Computed values

- AgAl$_3$Ir$_2$Zr$_3$ in P$\bar{6}$2m, hexagonal: LDA calculated E$_{gap}$ 0.00 eV
- AlCa$_4$Ga$_2$ in R$\bar{3}$m, rhombohedral: GGA-PBEsol compression modulus 33 GPa
- Si$_3$Sn in P$\bar{4}$m2, tetragonal, -3% uniaxial strain along [100]: GFN1-xTB (tight binding) E$_{strained}$ − E$_{unstrained}$ 6.196 meV per atom, longitudinal stress in uniaxial tension (+) or compression (−) -2.799 GPa
- vanadium disilicide in Fddd, orthorhombic: PBEsol+DMFT max. long-lived d moment (PM state) 0.181 μB, maximum equal-time d-shell moment 1.831 μB, m*/m$_{band}$ 1.199
- CuAu-ordered CuInTe$_2$: LDA calculated E$_{gap}$ 0.00 eV [experiment: CuInTe2 (I-42d): band gap 0.95 eV]
- CNbSiW in Pmm2, orthorhombic: HSE06 average DOS within approximately ±0.2 eV of the Fermi level 0.306 states/eV per atom, mean Fermi velocity ⟨v$_F$⟩ 5.312 10⁵ m/s
- wurtzite CdSe in P63mc, +2% biaxial strain in the (10-10) plane, other dimensions held: Stillinger-Weber (force field) (remark: without LO-TO splitting) top zone-centre optical mode 251 cm-1
- BInP$_2$ in R3m, rhombohedral: GGA-PBEsol lowest zone-center optical phonon frequency (negative if imaginary) 81.69 cm-1
- AlGaHg$_2$ in C2/m, monoclinic: r²SCAN heat of formation 0.16 eV atom⁻¹
- AgTi$_2$V in P4$_2$/mmc, tetragonal: HSE06 lowest zone-center optical phonon frequency (negative if imaginary) 83.48 cm-1
- Mg6SnPbNF in F-43m: B3LYP mean atomic volume 17.9 Å^3/atom
- MoFe2Rh in I4/mmm: LDA magnetization M 0.00 μ_B/atom